Calculated properties

* Sc<sub>6</sub>OsTe<sub>2</sub> [P-62m]: r2SCAN meta-GGA volume per atom 22.2 Å^3/atom; vs measured: volume = 21.63 Å³/atom (diffraction)
* ScWO<sub>4</sub> [P2/c]: r2SCAN+U volume per atom 11.4 Å^3/atom
* ThHg6 [P4/mmm]: r2SCAN meta-GGA volume per atom 25.7 Å^3/atom
* Th3Mn [Cmcm]: r2SCAN meta-GGA volume per atom 28.6 Å^3/atom
* CdI2-type RhTe<sub>2</sub>: vdW-DF3-opt2 volume per atom 24.0 Å^3/atom; vs measured: RhTe2 (Pa-3): volume = 22.27 Å³/atom (diffraction)
* BaCuSeF [P4/nmm]: HSE06 hybrid DFT volume per atom 20.7 Å^3/atom
* Ga7Te10 [R32]: r2SCAN meta-GGA volume per atom 32.6 Å^3/atom; vs measured: volume = 31.10 Å³/atom (diffraction)
* Na<sub>2</sub>SiOS<sub>2</sub> [Cmc2<sub>1</sub>]: HSE06+D3 volume per atom 19.0 Å^3/atom
* Zn2TiO4 [P4322]: r2SCAN meta-GGA volume per atom 10.8 Å^3/atom; vs measured: volume = 10.81 Å³/atom (diffraction)
* β-V<sub>2</sub>N: r2SCAN meta-GGA volume per atom 10.3 Å^3/atom
* Pt<sub>3</sub>Cd<sub>2</sub>In<sub>2</sub> [R-3m]: r2SCAN meta-GGA volume per atom 19.2 Å^3/atom
* RbBS<sub>2</sub> [R-3c]: r2SCAN meta-GGA volume per atom 27.6 Å^3/atom; vs measured: volume = 26.48 Å³/atom (diffraction)